Computed values

GGA-PBE predicts that BiAu<sub>2</sub>SbSe<sub>4</sub> in Cc, monoclinic has a volume of 32.1 Å3/atom.

r²SCAN predicts that CSi<sub>3</sub> in R3m, rhombohedral (-2.4% biaxial strain in the (0001) plane) has a calculated VBM–CBM gap of 0.00 eV.

PET-OMat-S (machine-learned potential) gives PbGeSTe in R3m a lowest optical phonon frequency at Γ (imaginary shown as negative) of 44.87 cm^-1.

GGA-PBEsol predicts that AgLuS<sub>2</sub> in I4<sub>1</sub>/amd, tetragonal has a cell parameter a of 5.294 Å, a lattice parameter c of 11.51 Å, a crystallographic density D<sub>x</sub> of 7.148 g/cm³, a mean NN distance of 2.655 Å, a smallest first-neighbour distance of lutetium of 2.654 Å and a largest Lu–ligand distance in the first coordination shell of 2.656 Å.

GGA-PBEsol gives NiAs-type vanadium phosphide a crystallographic density D<sub>x</sub> of 5.233 g/cm³, a mean NN distance of 2.376 Å, a cell parameter a of 3.095 Å, a lattice parameter c of 6.268 Å and a P-site bond length averaged over the 6 nearest neighbours of 2.377 Å. As measured, it has a density of 5 g/cm³ (specific gravity) and a = 3.18 Å (NiAs type).

r²SCAN gives Al<sub>2</sub>GaAs<sub>3</sub> in P3m1, trigonal (-2% biaxial strain in the (11-20) plane) a strain-induced change in total energy of 9.663 meV per atom and a mean biaxial stress (tension positive) of -3.376 GPa.

GGA-PBE predicts that a nanosheet of HfSTe (+1% biaxial strain in its plane) has a strain-induced change in total energy of 1.636 meV per atom and a mean normal membrane stress (tension positive) of 0.662 N/m.

GGA-PBEsol gives RuZrC in P-62m, hexagonal (+1.2% biaxial strain in the (11-20) plane) a density of states within about 0.2 eV of the Fermi energy of 0.492 states/eV per atom.

r²SCAN gives GaScLa<sub>2</sub>O<sub>6</sub> in Fm-3m, cubic a crystallographic density D<sub>x</sub> of 6.505 g/cm³, a mean NN distance of 2.119 Å, a cell parameter a of 7.930 Å and a Ga-site bond length averaged over the 6 nearest neighbours of 1.936 Å.

GGA-PBE gives MoHfCN in R3m a calculated VBM–CBM gap of 0.00 eV.

rev-vdW-DF2 gives AlGaO<sub>3</sub> in R3c, rhombohedral (at 2.5 GPa) a calculated VBM–CBM gap of 3.63 eV. When AlGaO3 (alloy, R-3c) is measured, the band gap is 6.45 eV (film, XPS energy-loss onset).

GGA-PBE gives Al<sub>4</sub>CoMo in R-3m, rhombohedral a density of states within about 0.2 eV of the Fermi energy of 0.566 states/eV per atom.

PET-OMAD-S (machine-learned potential) gives CdSiNCl in P3m1 (remark: doubtful: it includes the strain energy of another functional's geometry) a formation energy from the elements of -0.10 eV/atom.

HSE06@PBE gives tungsten trioxide in P4/nmm, tetragonal a calculated VBM–CBM gap of 2.20 eV. In experiments on WO3 (phase not stated), the band gap is 2.8 eV (orthorhombic).

PET-OMat-S (machine-learned potential) gives In<sub>4</sub>P<sub>2</sub>AsSb in Amm2, orthorhombic (remark: without LO-TO splitting) a highest phonon wavenumber at q = 0 (without LO–TO splitting) of 281 cm^-1.

GGA-PBEsol predicts that Zr<sub>2</sub>CaSrO<sub>6</sub> in P4/mmm, tetragonal has an effective mass of electrons of 0.49 m_0.

PET-OMat-S (machine-learned potential) predicts that MoVN<sub>2</sub> in P4/mmm, tetragonal (at 6 GPa) has a volume of 9.3 Å3/atom.

SevenNet-l3i5 (machine-learned potential) gives HfTiO4 in I41/a an energy difference ΔE with respect to the Pc phase of 10.03 meV per atom.

GGA-PBE gives Ga<sub>2</sub>In<sub>2</sub>Sb<sub>3</sub>P in R3m, rhombohedral a volume of 30.9 Å3/atom.

PBE+D4 gives ordered Mg<sub>0.5</sub>Zn<sub>0.5</sub>F<sub>2</sub> in Cmmm, orthorhombic (-0.75% biaxial strain in the (001) plane) a strain-induced change in total energy of 0.619 meV per atom and a mean biaxial stress (tension positive) of -1.146 GPa.

MACE-MPA-0 (machine-learned potential) gives potassium niobate in C2/m, monoclinic an energy difference ΔE with respect to the R3m phase of 85.84 meV per atom.

rSCAN gives manganese(III) sulfide in R-3c, rhombohedral (remark: not the ground state) a net spin moment of 1.60 μB per atom.

LDA predicts that NiPdSi<sub>4</sub> in R-3m, rhombohedral has a density of states within about 0.2 eV of the Fermi energy of 0.337 states/eV per atom.

GGA-PBEsol predicts that AlRuCe<sub>2</sub>O<sub>6</sub> in P4/mmm, tetragonal has a volume of 11.1 Å3/atom.

r²SCAN predicts that SrY2Ta2O9 in I4/mmm (at 4 GPa) has a volume of 13.1 Å3/atom.

PW91 predicts that Sn<sub>3</sub>Na in Pm-3m, cubic has a calculated VBM–CBM gap of 0.00 eV.

r²SCAN gives cadmium telluride (+3% biaxial strain in the (111) plane, other dimensions held) a calculated VBM–CBM gap of 0.89 eV. Experimentally, unstrained CdTe (sphalerite, F-43m) has a band gap of 1.5 eV (at Γ).

GGA-PBEsol gives SnPbBa<sub>2</sub>O<sub>6</sub> in P4/mmm, tetragonal a formation energy from the elements of -2.03 eV/atom.

rigid-ion Morse (force field) gives Sn3SiO8 in P3m1 a volume of 25.6 Å3/atom.

r²SCAN predicts that Nb<sub>2</sub>TaTiN<sub>4</sub> in P3m1, trigonal has a cell parameter a of 2.957 Å, a lattice parameter c of 10.94 Å, a crystallographic density D<sub>x</sub> of 9.430 g/cm³, a mean NN distance of 2.178 Å, a smallest first-neighbour distance of nitrogen of 2.151 Å and a largest N–ligand distance in the first coordination shell of 2.216 Å.

HSE06@PBE gives InGa2Al2P5 in Cm (on the lattice of InGa2Al2As5) a calculated lowest direct bandgap of 1.864 eV.

r²SCAN predicts that Zn<sub>3</sub>S<sub>2</sub>Se in I-4m2, tetragonal (-1.5% biaxial strain in the (001) plane) has a calculated lowest direct bandgap of 2.332 eV.